hybrid DFT (HSE06) predicts that Sc2SiSe (R-3m) (remark: doubtful: it includes the strain energy of another functional's geometry) has an E_form of -1.32 eV per atom.
r²SCAN-L gives Ag3Sb (Pmmn) an E_form of 0.05 eV per atom. In experiments on it, the formation enthalpy is 0.841 kJ/mol (extrapolated from 350–500 K, at 298 K, by a solid-state galvanic cell).
vdW-DF3-opt1 predicts that L10 IrNb has an E_form of -0.54 eV per atom.
hybrid DFT (HSE06) gives ZnInNb4C2 (P-6m2) (remark: doubtful: it includes the strain energy of another functional's geometry) an E_form of -0.54 eV per atom.
rVV10 gives InClBr2 (Cm) an E_form of -1.16 eV per atom.
MS1 gives La2Au4Zn2GaSn (C222) an E_form of -0.73 eV per atom.
DFT (PBEsol) gives AlPtW6 (Pm-3) an E_form of -0.07 eV per atom.
r²SCAN+D4 predicts that CuLaBaO4 (I4mm) has an E_form of -2.45 eV per atom.
vdW-DF2 predicts that Zn2SnO4 (zinc orthostannate) (Pbam) has an E_form of -1.70 eV per atom.
PET-MAD-S 1.6 (machine-learned potential) gives stannite-type SnHgCu2Se4 an E_form of -0.33 eV per atom.
PET-OMat-S+D3(BJ) (machine-learned potential) predicts that BeZnS2 (P-4m2) has an E_form of -0.98 eV per atom.
hybrid DFT (HSE06) gives PbSn3Ge4Si4 (P1) an E_form of 0.13 eV per atom.
PET-MAD-S 1.6 (machine-learned potential) predicts that LuSeF (P63/mmc) has an E_form of -3.02 eV per atom.
DFT-LDA gives Hf3STe3Se2 (P1) an E_form of -1.15 eV per atom.
PET-OMat-S+D3(BJ) (machine-learned potential) predicts that Cs2Te (cesium telluride) (Pnma) has an E_form of -1.04 eV per atom. In experiments on it, the formation enthalpy is -363 kJ/mol (at 298.15 K, by solution calorimetry).
r²SCAN-L gives HfZr2C2 (R-3m) (remark: doubtful: it includes the strain energy of another functional's geometry) an E_form of -0.88 eV per atom.
SevenNet-l3i5 (machine-learned potential) gives Sn2Pb2CdTe5 (Imm2) an E_form of -0.34 eV per atom.
DFT (PBEsol) gives PtCo2Ti3Ge3 (R32) an E_form of -0.67 eV per atom.
DFT (r2SCAN) gives Ag2CdSiSeTe3 (Cm) an E_form of -0.27 eV per atom.
DFT-LDA gives SrRuIrSe6 (P312) an E_form of -0.50 eV per atom.
hybrid DFT (HSE06) gives AgSc3Lu2Se8 (R3m) an E_form of -1.77 eV per atom.
PET-OMat-S (machine-learned potential) predicts that Li2KAsBr6 (R-3) has an E_form of -1.28 eV per atom.
DFT (PBEsol) predicts that Zn3Ti4 (P6/mmm) has an E_form of -0.19 eV per atom.
hybrid DFT (HSE06) gives ordered Si0.125Ge0.875 (R3) (remark: doubtful: it includes the strain energy of another functional's geometry) an E_form of 0.18 eV per atom.
hybrid DFT (HSE06) predicts that InHf2S (R3m) (remark: doubtful: it includes the strain energy of another functional's geometry) has an E_form of -0.81 eV per atom.
DFT (PBEsol) gives CaLi2OS (P4/mmm) an E_form of -1.98 eV per atom.
TM gives Al2ZrSi (I4/mmm) an E_form of -0.53 eV per atom.
DFT (PBEsol) gives IrHf (P4/mmm) an E_form of -0.85 eV per atom. In experiments on IrHf (phase not stated), the formation enthalpy is -196.1 kJ/mol (crystal structure not reported).
BLYP gives CdCu2SiSeTe3 (Cm) (remark: doubtful: it includes the strain energy of another functional's geometry) an E_form of -0.23 eV per atom.
r²SCAN+SOC gives ScAcNa2Se4 (P2/m) (remark: doubtful: it includes the strain energy of another functional's geometry) an E_form of -1.87 eV per atom.
AM05 predicts that ZrCu2S3 (C2/m) (remark: doubtful: it includes the strain energy of another functional's geometry) has an E_form of -0.84 eV per atom.
MACE-MPA-0+D3(BJ) (machine-learned potential) gives ordered InGaTe0.5S2.5 (Cm) an E_form of -0.63 eV per atom.